Superconducting temperature: theory against experiment

Au4Al (P213)
- calculated, r2SCAN: 1.4 K
- calculated, r2SCAN, by Allen and Dynes formula: 1.7 K
- calculated, r2SCAN, by McMillan's formula: 1.7 K
- measured: 0.7 K

Mo3P (I-42m)
- calculated, r2SCAN, by Allen and Dynes formula: 12 K
- calculated, r2SCAN: 11 K
- calculated, r2SCAN, by McMillan's formula: 12 K
- measured: 5.31 K
- measured: 5.5 K (by resistivity, magnetisation and heat capacity, on a polycrystal)
- measured: 5.3 K (body-centred tetragonal)

BaAu5 (P6/mmm)
- calculated, PBEsol+SOC: 0.38 K
- calculated, PBEsol+SOC, by McMillan's formula: 0.44 K
- calculated, r2SCAN, by McMillan's formula: 2 K
- calculated, r2SCAN: 1.8 K
- calculated, r2SCAN, by Allen and Dynes formula: 2 K
- calculated, PBEsol+SOC, by Allen and Dynes formula: 0.45 K
- measured: 0.7 K

epsilon-Ag3Sn (Pmmn)
- calculated, PBEsol+SOC: 0 K
- calculated, isotropic Eliashberg theory in r2SCAN: 0 K
- calculated, anisotropic Eliashberg theory in r2SCAN: 0 K
- calculated, r2SCAN: 0 K
- measured: 1.36 K